crystal & space group & case & method & remark & result & measured \\
\hline
LuYH$_{4}$S$_{4}$Cl$_{2}$ & No. 6 & - & DFT-LDA & - & m$_{e}$* 0.74 m_e & - \\
InNaRbKF$_{6}$ & No. 216 & - & PET-MAD-S 1.6 (machine-learned potential) & - & Debye temperature (elastic) 320.6 K & - \\
B$_{2}$PSb & No. 160 & at 12 GPa & DFT (r2SCAN) & - & lattice parameter a 3.375 Å; c-axis lattice parameter 16.66 Å; crystal density 5.285 g/cm3; average distance from each atom to its closest neighbor 1.982 Å; shortest B–X distance (X in the first shell) 1.883 Å; first-shell B bond distance (max.) 2.231 Å & - \\
LaPt & P63/mmc & - & hybrid DFT (HSE06) & - & V/N 26.6 Å^3/atom & - \\
zircon lutetium vanadate & - & +1.6% biaxial strain in the (001) plane & hybrid DFT (HSE06) & - & computed band gap 4.61 eV & unstrained LuVO4 (I41/amd): band gap = 3.76 eV (optical absorption) \\
GaBiAg$_{2}$Se$_{4}$ & No. 82 & - & DFT (PBEsol) & - & V/N 27.4 Å^3/atom & - \\
GaTi$_{3}$C & No. 63 & -2.4% uniaxial strain along [001], other dimensions held & DFT (PBEsol) & - & density of states within about 0.2 eV of the Fermi energy 0.677 states/eV per atom; E$_{strain}$ 8.876 meV/atom; σ (uniaxial, tension positive) -8.899 GPa & - \\
PdCu$_{2}$V & No. 139 & - & DFT (r2SCAN) & - & crystal density 9.272 g/cm3; average distance from each atom to its closest neighbor 2.591 Å; lattice parameter a 3.665 Å; c-axis lattice parameter 15.17 Å; average distance between Cu and its 12 nearest neighbours 2.611 Å; average distance between Pd and its 12 nearest neighbours 2.622 Å & - \\
IrTa$_{2}$Ti & No. 131 & - & DFT (PBEsol) & - & density of states within about 0.2 eV of the Fermi energy 0.697 states/eV per atom; modulus of rigidity (Hill average) 110.4 GPa; VRH-averaged elastic modulus E 286.7 GPa; elastic constant C$_{11}$ 459.9 GPa; elastic constant C$_{12}$ 126.8 GPa; elastic constant C$_{13}$ 132.5 GPa & - \\
ZnSr$_{2}$BaTe$_{4}$ & No. 10 & - & DFT (PBEsol) & without LO-TO splitting & ω$_{max}$(Γ) 161 1/cm & - \\
AuCoS2 & P63/mmc & - & DFT (r2SCAN) & - & m$_{e}$* 0.54 m_e & - \\
Mo$_{2}$ZrTaP$_{4}$ & No. 25 & - & r2SCAN+SOC & - & density of states within about 0.2 eV of the Fermi energy 0.343 states/eV per atom & - \\
Ta$_{3}$P$_{5}$ & No. 63 & +3% biaxial strain in the (010) plane & DFT (r2SCAN) & - & first-shell Ta bond distance (max.) 2.556 Å; strain perpendicular to the (010) plane -1.672 % & - \\
OsYH$_{6}$ & No. 166 & - & MACE-MPA-0 (machine-learned potential) & doubtful: it relaxed to a cell whose proportions differ from the given one's by over 8% & elastic constant C$_{11}$ 147.8 GPa; elastic constant C$_{12}$ 64.71 GPa; elastic constant C$_{13}$ 69.56 GPa; elastic constant C$_{33}$ 120.4 GPa; elastic constant C$_{44}$ -7.42 GPa & - \\
AgNi$_{2}$Nb & No. 123 & - & DFT (r2SCAN) & without LO-TO splitting & ω$_{max}$(Γ) 235 1/cm & - \\
hexagonal tungsten silicide & No. 180 & - & DFT (PBEsol) & - & elastic constant C$_{44}$ 145.8 GPa; ν$_{VRH}$ 0.226; polycrystalline longitudinal elastic wave velocity v$_{l}$ 6.689 km s⁻¹; v$_{t}$ (polycrystal) 3.982 km s⁻¹; Debye temperature (elastic) 553.5 K & WSi2 (I4/mmm): Poisson's ratio = 0.15 (single crystal, ultrasonic pulse echo at room temperature), Debye temperature = 625 K (single crystal, from elastic constants, from pulse-echo elastic constants at room temperature) \\
TaWNb2P4 & No. 42 & - & DFT (PBEsol) & - & B$_{0}$ 217 GPa & - \\
Al$_{2}$Ga$_{2}$P$_{3}$N & No. 156 & - & PBE0 & - & computed band gap 0.86 eV & - \\
Zn$_{4}$Hg$_{2}$SeTe$_{5}$ & No. 156 & - & DFT (PBEsol) & - & B$_{0}$ 48 GPa & - \\
Rb2MgCdF6 & Fm-3m & - & SevenNet-l3i5 (machine-learned potential) & - & modulus of rigidity (Hill average) 30.97 GPa; VRH-averaged elastic modulus E 79.53 GPa; elastic constant C$_{11}$ 110.5 GPa; elastic constant C$_{12}$ 36.75 GPa; elastic constant C$_{44}$ 27.55 GPa; ν$_{VRH}$ 0.284 & - \\
TiNb2Mn3 & P4/mmm & - & SevenNet-l3i5 (machine-learned potential) & - & softest optical mode frequency at q = 0 (negative if unstable) 80.64 1/cm & - \\
PdSrF$_{6}$ & No. 166 & - & DFT (r2SCAN) & without LO-TO splitting & ω$_{max}$(Γ) 593 1/cm & - \\
ZrSi2 & P6/mmm & - & HSE12s & - & computed band gap 0.00 eV & ZrSi2 (Cmcm): band gap = 0 eV (metallic, no gap) \\
Mg2Pb3 & R-3m & - & PET-OMat-S (machine-learned potential) & - & softest optical mode frequency at q = 0 (negative if unstable) 16.52 1/cm & - \\
Al$_{2}$In$_{3}$N$_{4}$As & No. 160 & -2% biaxial strain in the (10-10) plane & hybrid DFT (HSE06) & - & density of states within about 0.2 eV of the Fermi energy 0.045 states/eV per atom; E$_{strain}$ 8.748 meV/atom; average in-plane normal stress (+ tensile, − compressive) -4.593 GPa & - \\
AlAcLi$_{2}$Te$_{3}$S & No. 8 & - & DFT (PBEsol) & - & static dielectric constant κ 16.3 & - \\
Al$_{2}$Ga$_{3}$AsSb$_{4}$ & No. 44 & - & DFT (PBEsol) & - & V/N 27.5 Å^3/atom & - \\
Mg$_{2}$CaP$_{2}$ & No. 164 & - & hybrid DFT (HSE06) & - & computed direct band gap 3.216 eV & - \\
STe2 & Fmmm & - & HSE06+D3(BJ) & - & ΔH$_{f}$ 0.21 eV per atom & - \\
Cd$_{3}$S$_{2}$Se & No. 160 & - & DFT (PBEsol) & - & computed direct band gap 0.690 eV & - \\
In$_{2}$AuAsTe$_{2}$ & No. 119 & - & PET-OMAD-S (machine-learned potential) & - & modulus of rigidity (Hill average) 16.37 GPa; VRH-averaged elastic modulus E 44.30 GPa; elastic constant C$_{11}$ 74.30 GPa; elastic constant C$_{12}$ 32.07 GPa; elastic constant C$_{13}$ 43.85 GPa; elastic constant C$_{33}$ 65.19 GPa & - \\
ordered Ba$_{0.5}$Ca$_{0.5}$N$_{6}$ & No. 6 & - & TPSS & - & computed direct band gap 3.932 eV & - \\